First-principles data

At the r2SCAN+rVV10 level, FePdSb6 (iron palladium antimonide) (space group Pn-3) shows a volume of 24 Å³ per atom.
At the r2SCAN+rVV10 level, LaMg2AsS5 (space group Cc) shows a volume of 21 Å³ per atom.
At the r²SCAN level, ThTc2O6 (space group Pnma) shows a volume of 12 Å³ per atom.
According to r2SCAN+rVV10, Ag3GaI4 (space group P63/mmc) has a volume of 30 Å³ per atom.
According to r²SCAN, Cd2Sc2O5 (cadmium scandium oxide) (space group P-3) has a volume of 12 Å³ per atom.
At the r2SCAN+rVV10 level, Cu2MnHfS4 (copper manganese hafnium sulfide) (space group Pm) shows a volume of 18 Å³ per atom.
According to r2SCAN+U, CuCoB2O5 (space group P-1) has a volume of 10 Å³ per atom.
At the r²SCAN level, Mg5O3 (magnesium oxide) (space group P-3m1) shows a volume of 12 Å³ per atom.
According to r²SCAN, Ni7B (nickel boride) (space group P6_3/mmc) has a volume of 10 Å³ per atom.
Experimentally, TeO2 (P41212) has a volume of 14.70 Å³/atom (diffraction). According to r2SCAN+D4, tellurium(IV) oxide (TeO2) (space group Pbcn) has a volume of 17 Å³ per atom.
According to GGA-PBEsol, Rh2Si (space group Fm-3m) has a volume of 14 Å³ per atom.
At the r2SCAN+rVV10 level, FePdSnGeS4 (space group Pc) shows a volume of 18 Å³ per atom.
When CaNiN (P42/mmc) is measured, the volume is 14.98 Å³/atom (diffraction). At the GGA-PBEsol level, calcium nickel nitride (CaNiN) (space group P4_2/mmc) shows a volume of 14 Å³ per atom.
According to r²SCAN, ScRhCu2 (space group P1) (no spin) has a volume of 14 Å³ per atom.
At the r²SCAN level, RuNb2O5 (ruthenium niobium oxide) (space group Imm2) shows a volume of 15 Å³ per atom.
At the r2SCAN+rVV10 level, RhPtInSb (space group Pmma) shows a volume of 19 Å³ per atom.
According to r²SCAN, Ba3Sn3N4 (barium tin nitride) (space group C2/m) has a volume of 24 Å³ per atom.
According to r2SCAN+rVV10, Pt2SnSe2 (space group P63/mmc) (no spin) has a volume of 20 Å³ per atom.
At the r²SCAN level, Pd7In5 intermetallic (space group Immm) shows a volume of 17 Å³ per atom.
At the r²SCAN level, U3N5 (uranium nitride) (space group C2/c) shows a volume of 14 Å³ per atom.
At the r2SCAN+rVV10 level, PdIn2GeTe5 (space group P2_1) shows a volume of 32 Å³ per atom.
According to r2SCAN+rVV10, Au7Mo2Te4 (space group P-3) (no spin) has a volume of 22 Å³ per atom.
At the r2SCAN+rVV10 level, Bi2SbSe5 (space group C2/m) shows a volume of 28 Å³ per atom.
According to r2SCAN+U+rVV10, La2BiNiO6 (lanthanum bismuth nickel oxide) (space group P-1) has a volume of 14 Å³ per atom.